Heusler YCu2In in Fm-3m, (110) surface, 9.2 Å film | PET-OMat-S (machine-learned potential) | specific surface energy: 1.11 J/m²
In2Al5P3Sb4 in R3m, S substituting for P (next to 1 Al and 3 In), 11.1% S | SG4 | computed HOMO-LUMO gap: 0.000 eV
MgRh2 (10-10) in P63/mmc, 8.8 Å film | DFT (PBEsol) | DOS near EF (about ±0.2 eV): 0.882 states/eV per atom
Nb2Pt9Au in P4/mmm, neutral vacant platinum site (Vac_{Pt}) (site 1 of 4), 24-atom cell | r2SCAN+SOC | DOS near EF (about ±0.4 eV): 0.500 states/eV per atom
SnTeS4 in C2/m, two-dimensional (2D) nanosheet, 3 layers | HSE12 | computed lowest direct band-gap energy E_dir: 1.724 eV
Na2Li2V4Se5S3 in Cm | DFT (PBEsol) | mh* (harmonic average over directions): 1.171 m_e | modulus of rigidity (Hill average): 49.77 GPa | Hill-averaged Young's modulus: 121.8 GPa | Γ-point frequency of the computational cell's topmost phonon branch: 422.2 cm^-1 | ΔE_mix vs. P-3m1 NaLiV2S4 and P-3m1 NaLiV2Se4: 11.94 meV/atom | isotropic Poisson ratio (VRH): 0.224
YCu2Sb2S2O4 in I4/mmm, neutral antimony-on-copper antisite defect (Sb_{Cu}), 44-atom cell | r2SCAN+D3(BJ) | mean radial displacement of the defect's first coordination shell (positive outward): 0.229 Å | largest host-atom relaxation distance: 0.241 Å
KSO4 in P-1 | DFT (r2SCAN) | lattice constant a: 5.090 Å | lattice parameter b: 5.479 Å | cell length c: 7.040 Å | D_calc: 2.501 g/cm3 | mean nearest-neighbour (NN) spacing: 1.665 Å | mean S–neighbor distance (3 nearest neighbors): 1.441 Å; vs measured: a = 5.115 Å (single crystal, single-crystal X-ray diffraction, on the paper's own axes), density = 2.477 g/cm³ (triclinic)
Ga4AlP3Sb2 (0 1 0) in Cm, 8.1 Å film | DFT (r2SCAN) | ionization potential (IP): 5.26 eV
SrAgP (11-20) in P63/mmc, 4.4 Å film | HISS (remark: doubtful: it includes the strain energy of another functional's geometry) | specific surface energy: 0.83 J/m²
LiAuC2 in P-6m2, (11-20) surface, 5.6 Å film | hybrid DFT (HSE06) | computed lowest direct band-gap energy E_dir: 2.546 eV
Ti2SnN (11-20) in P63/mmc, 6.3 Å film | DFT (LDA) | work function Φ: 3.94 eV
La2Cu2Ga in C2/m, neutral gallium-on-copper antisite defect (Ga_{Cu}), 35-atom cell, from the pure elements | hybrid DFT (HSE06) (remark: doubtful: it includes the strain energy of another functional's geometry) | formation enthalpy: -0.74 eV
Ni2Si (10-10) in P-62m, 5.5 Å film | DFT (PBEsol) | work function Φ: 5.05 eV; vs measured: Ni2Si (Pnma): work function = 4.9 eV
SrHgO2 in R-3m, indium atom occupying a mercury lattice site (In_{Hg}), 1 in 7 | hybrid DFT (HSE06) (remark: doubtful: it includes the strain energy of another functional's geometry) | substitutional energy: 0.34 eV
ZnSiP2 in C2 | hybrid DFT (HSE06) | compression modulus: 93 GPa; vs measured: ZnSiP2 (I-42d): bulk modulus = 97.5 GPa (powder)